DFT results

formula & space group & case & theory & remark & result & measured \\
\hline
Mg2Zn6S5Se3 & P3m1 & Hg substituting for Zn (site 3 of 6), 1 in 18 & HSE06 & - & calculated widest gap near the Fermi level 2.565 eV; calculated gap between filled and empty levels 2.565 eV & - \\
orthorhombic Rb₂P₃ & Fmmm, orthorhombic & neutral vacancy on the Rb sublattice (V_{Rb}) (10-fold site), 30-atom cell & DD-r2SCANH & - & calculated widest gap near the Fermi level 0.903 eV; calculated gap between filled and empty levels 0.643 eV; net spin moment of the cell 1 μB; largest spin moment on one atom 0.111 μB & - \\
AgGaTe2 & I-42d & - & HSE06 & - & calculated widest gap near the Fermi level 1.182 eV; calculated gap between filled and empty levels 1.182 eV & band gap 1.32 eV (chalcopyrite, 300 K) \\
orthorhombic Ca₄MgS₅ & Immm, orthorhombic & - & HSE06 & - & calculated widest gap near the Fermi level 3.545 eV; calculated gap between filled and empty levels 3.545 eV & - \\
scheelite-type strontium molybdate & - & Ce dopant on a Sr site (Ce_{Sr}), 1 in 4 & PBEsol & - & calculated widest gap near the Fermi level 3.431 eV; calculated gap between filled and empty levels 0.000 eV & - \\
beta-B₃Si & - & O dopant on a B site (O_{B}) (site 2 of 4), 1 in 48 & r2SCAN & - & calculated widest gap near the Fermi level 0.781 eV; calculated gap between filled and empty levels 0.000 eV & undoped B3Si (Imma): band gap 2.0 eV (diffuse reflectance) \\
SnPt3S4Se4 & Cm & - & HSEsol & - & calculated widest gap near the Fermi level 0.679 eV; calculated gap between filled and empty levels 0.679 eV & - \\
monoclinic ScCu₂InO₄ & C2/m, monoclinic & Cd dopant on a Sc site (Cd_{Sc}), 1 in 4 & HISS & - & calculated widest gap near the Fermi level 1.748 eV; calculated gap between filled and empty levels 0.872 eV; net spin moment of the cell 1 μB; largest spin moment on one atom 0.475 μB & - \\
monoclinic KFeTi₂O₆ & C2/c, monoclinic & F dopant on an O site (F_{O}) (site 3 of 3), 1 in 24 & r2SCAN+rVV10 & not the ground state & calculated widest gap near the Fermi level 1.815 eV; calculated gap between filled and empty levels 0.051 eV & - \\
Ra2PbTeO6 & Fm-3m & Bi substituting for Pb, 1 in 4 & mBEEF & - & calculated widest gap near the Fermi level 1.441 eV; calculated gap between filled and empty levels 0.000 eV & - \\
cubic MgCd₃Te₄ & P4̄3m, cubic & Bi dopant on a Te site (Bi_{Te}), 1 in 16 & BLYP & doubtful: the moment doesn't fit the electron count, so bands are partly filled on this k-mesh & calculated widest gap near the Fermi level 0.732 eV; calculated gap between filled and empty levels 0.000 eV & - \\
CdAs2 & I4122 & Zn substituting for Cd, 1 in 8 & revTPSS & - & calculated widest gap near the Fermi level 0.348 eV; calculated gap between filled and empty levels 0.348 eV & undoped CdAs2 (I4122): band gap 1.0 eV (approximate value, crystalline) \\